Simulation summary

| Formula | Symmetry | Case | lab value | Theory | Remark | Highest-frequency Γ mode without LO–TO splitting [cm⁻¹] |
|---|---|---|---|---|---|---|
| ordered In₀.₈Al₀.₂P₀.₂As₀.₈ | Imm2 | under 1.5 GPa pressure | - | DFT (PBEsol) | without LO-TO splitting | 353 |
| InAuSTe | I2₁2₁2₁ | using the AgInSTe cell parameters | - | DFT (PBEsol) | without LO-TO splitting | 266 |
| ZrTi2O | Cmmm | - | - | r2SCAN meta-GGA | without LO-TO splitting | 531 |
| Sr₃Na₃AsSb₂ | P6̄2m | under 3 GPa pressure | - | r2SCAN meta-GGA | without LO-TO splitting | 223 |
| AuNi₂La₃ | P4/mmm | - | - | DFT (PBEsol) | without LO-TO splitting | 116 |
| Al₄GaInP₆ | P3m1 | under biaxial strain of -2% in the (0001) plane | - | DFT (PBEsol) | without LO-TO splitting | 480 |
| SnW₂S₃Se₃ | Cm | under biaxial strain of +1.6% in the (001) plane | - | PET-OMat-S+D3(BJ) (machine-learned potential) | without LO-TO splitting | 351 |
| GePTe₃ | R3̄ | under biaxial strain of -1.5% in the (0001) plane | - | PET-OMAD-S+D3(BJ) (machine-learned potential) | without LO-TO splitting | 287 |
| SrLa2Zn3 | P4/mmm | - | - | PET-MAD-S 1.6 (machine-learned potential) | without LO-TO splitting | 121 |
| AuNaRb₃ICl₂ | Pm | +2.25% shear deformation between [100] and [010] | - | DFT (PBEsol) | without LO-TO splitting | 149 |
| ordered PbS₀.₂₅Se₀.₅Te₀.₂₅ | P2/m | - | - | DFT-LDA | without LO-TO splitting | 168 |
| ε1-copper germanide | Pmmn | (001) in-plane biaxial strain of +1.5%, no out-of-plane cell relaxation | - | PET-OMat-S (machine-learned potential) | without LO-TO splitting | 213 |
| CoInSi | P21/m | +3% biaxial strain in the (010) plane, other dimensions held | - | HSE06 hybrid DFT | without LO-TO splitting | 381 |
| SnCa₂Te₃ | Immm | under uniaxial strain of +2% in the [010] direction, other dimensions fixed | - | r2SCAN meta-GGA | without LO-TO splitting | 178 |
| ScAl4P3Se3 | Pmm2 | - | - | r2SCAN meta-GGA | without LO-TO splitting | 439 |
| stannite copper cadmium tin sulfide | I4̄2m | - | - | HSE06 hybrid DFT | without LO-TO splitting | 356 |
| nitrogen dioxide (NO₂) | P1̄ | - | NO2 (Im-3): highest zone-centre phonon = 1724 cm⁻¹ (Raman) | optPBE-vdW | without LO-TO splitting | 1712 |
| WMoSiGe3 | Cm | +1% uniaxial strain along [100] | - | DFT (PBEsol) | without LO-TO splitting | 345 |
| zinc-blende aluminum arsenide | - | -3% strain applied along the [110] axis | unstrained AlAs (zinc blende, F-43m): highest zone-centre phonon = 363 cm⁻¹ (Raman) | DFT (PBEsol) | without LO-TO splitting | 361 |
| NiSiP2 | P-4m2 | - | - | PET-OMat-S (machine-learned potential) | without LO-TO splitting | 501 |
| Ca₂OTe | P4/nmm | - | - | r2SCAN meta-GGA | without LO-TO splitting | 422 |
| SnY₂S | R3̄m | - | - | HSEsol | without LO-TO splitting | 324 |
| AlSiCN | P3m1 | (0001) in-plane biaxial strain of +2.4%, no out-of-plane cell relaxation | - | DFT-LDA | without LO-TO splitting | 755 |
| NaYO₂ | R3̄m | using the YCuO₂ cell parameters | - | r2SCAN+D3(BJ)-ATM | without LO-TO splitting | 769 |